Computed values

compound  symmetry  system  functional  remark  result  observed
2H-CSi  P63mc, hexagonal  (0001)-plane biaxial strain: +2%  PBEsol on HSE06 bands+SOC  -  electron mobility at 300 K (mean over directions) 1339 cm²/(V s); electron mobility at 300 K (in the strained plane, on average) 1098 cm²/(V s); electron mobility at 300 K (normal to the strained plane) 1821 cm²/(V s)  unstrained CSi (4-layer polytype, P63mc): electron mobility 900 cm²/(V s) (300 K, handbook's upper value for pure samples)
zinc-blende GaSb  -  (001)-plane biaxial strain: +1%  PBEsol on HSE06 bands+SOC  -  electron mobility at 300 K (mean over directions) 41830 cm²/(V s); electron mobility at 300 K (in the strained plane, on average) 40490 cm²/(V s); electron mobility at 300 K (normal to the strained plane) 44500 cm²/(V s); hole mobility at 300 K (mean over directions) 1698 cm²/(V s); hole mobility at 300 K (in the strained plane, on average) 1267 cm²/(V s); hole mobility at 300 K (normal to the strained plane) 2559 cm²/(V s)  unstrained GaSb (ZnS type, F-43m): hole mobility 1400 cm²/(V s); unstrained GaSb (cubic, F-43m): electron mobility 5000 cm²/(V s) (300 K)
AlBN2  P-4m2, tetragonal  -  PBEsol on HSE06 bands+SOC  doubtful  electron mobility at 300 K (mean over directions) 661.4 cm²/(V s); electron mobility at 300 K (in the basal plane) 775.5 cm²/(V s)  -
rock-salt OZn  -  -  PBEsol on HSE06 bands+SOC  -  electron mobility at 300 K (mean over directions) 399.9 cm²/(V s)  OZn (phase not stated): electron mobility 205 cm²/(V s) (single crystal, 1e+17 carriers per cm³, 298 K, Hall mobility, n-type, gas-phase grown, approximate carrier density)